Simulation summary

alpha-quartz germanium dioxide / PBEsol / heat of formation -1.63 eV per atom [experiment: formation enthalpy = -132.58 kcal/mol (hexagonal, 298 K, fluorine bomb calorimetry)]
Na4IrO4 (space group #87) / PBEsol / heat of formation -1.23 eV per atom
MgZn2Te3 (space group Imm2) / r2SCAN / heat of formation -0.72 eV per atom
CoCuAl2 (space group #123) / SevenNet-0 (machine-learned potential) / heat of formation -0.44 eV per atom
RuNbO4 (space group #65) / SevenNet-0 (machine-learned potential) / heat of formation -1.81 eV per atom
Ag2CuNiIn8 (space group #89) / LDA (remark: doubtful: it includes the strain energy of another functional's geometry) / heat of formation -0.05 eV per atom
Sr2HfTiO6 (space group #87) / PBE / heat of formation -3.27 eV per atom
InSe (space group R3m) / PBEsol+D3(BJ) (remark: doubtful: it includes the strain energy of another functional's geometry) / heat of formation -0.42 eV per atom [experiment: formation enthalpy = -118 kJ/mol (at 298 K)]
Li2TaNbO6 (space group #5) / PBEsol / heat of formation -2.66 eV per atom
MgCd4Se3Te2 (space group #160) / WC (remark: doubtful: it includes the strain energy of another functional's geometry) / heat of formation -0.59 eV per atom
Bi2ScFeO6 (space group #146) / LDA / heat of formation -1.96 eV per atom
ZnAsS (space group Pnma) / LDA (remark: doubtful: it includes the strain energy of another functional's geometry) / heat of formation -0.34 eV per atom
Ti2HfCN2 (space group #71) / PBE / heat of formation -1.48 eV per atom
InB2N3 (space group R-3c), sheet, 1 layer / LDA (remark: doubtful: it includes the strain energy of another functional's geometry) / heat of formation -0.85 eV per atom
In2Ga4P3As3 (space group #8) / PBEsol / heat of formation -0.27 eV per atom
Nb3Cd (space group #223) / LDA / heat of formation 0.13 eV per atom